First-principles data

ordered Ta0.25Nb0.75O2 in C2/m / MACE-MPA-0 (machine-learned potential) / incompressibility: 229 GPa
IrNi3Ge2Si2 in Pm / PET-OMat-S (machine-learned potential) / incompressibility: 158 GPa
Cd2BiBr in P3m1 / SevenNet-0 (machine-learned potential) / incompressibility: 34 GPa
SnGeCO in R3m / SevenNet-0 (machine-learned potential) / incompressibility: 103 GPa
gamma′-Ni3Al / EAM (force field) / incompressibility: 114 GPa; vs experimental value: bulk modulus 165 GPa (powder, energy-dispersive XRD in diamond anvil cell)
ordered Al0.25In0.75P0.25Sb0.75 in R3m / DFT (LDA) / incompressibility: 53 GPa
LaB6 in Pm-3m / DFT-PBEsol / incompressibility: 181 GPa; vs experimental value: bulk modulus 173 GPa (CaB6 type)
Nb3VC2 in P3m1 / r2SCAN+D3(BJ) (remark: doubtful: the cell is unstable against strain in DFT) / incompressibility: 235 GPa
TiTaMoAl in F-43m / EAM (force field) / incompressibility: 135 GPa
TaSiC2 in P3m1 / DFT-PBEsol / incompressibility: 215 GPa
GeTiO4 in F-43m / DFT-r2SCAN / incompressibility: 111 GPa
Li6CdCl8 in Fm-3m / PET-MAD-S 1.6 (machine-learned potential) / incompressibility: 31 GPa
Ti3NiSi8 in Pm-3m / DFT (LDA) / incompressibility: 112 GPa
B27 TiSi / DFT-PBEsol / incompressibility: 156 GPa
YSc2InN4 in P4/mmm / DFT-PBE / incompressibility: 173 GPa
CsHgIBr2 in P4/mmm / DFT-PBE / incompressibility: 21 GPa